First-principles data

Calculations on trigonal Al4NP2As (space group P3m1) (fixed Ga4NP2As cell) with SCAN0 yield a calculated bandgap of 1.37 eV.
Calculations on rhombohedral ZrWTi3C5 (space group R3m) with PET-MAD-S 1.6 (machine-learned potential) yield a Voigt–Reuss–Hill shear modulus of 166.9 GPa, a Young's modulus E in the Hill approximation of 406.0 GPa, a C11 of 458.2 GPa, a C12 of 123.3 GPa, a C13 of 138.7 GPa and a C33 of 429.0 GPa.
With PBEsol, we obtain for orthorhombic silver(I) dicyanamide (AgC2N3) (space group Pnma) (pressurized to 4 GPa) an average volume per atom of 12.3 Å³ per atom. When AgC2N3 (Pnma) at ambient pressure is measured, the volume is 14.53 Å³/atom (diffraction).
Calculations on NiVO4 (space group Imma) with CHGNet 0.3.0 (machine-learned potential) yield an average volume per atom of 10.3 Å³ per atom.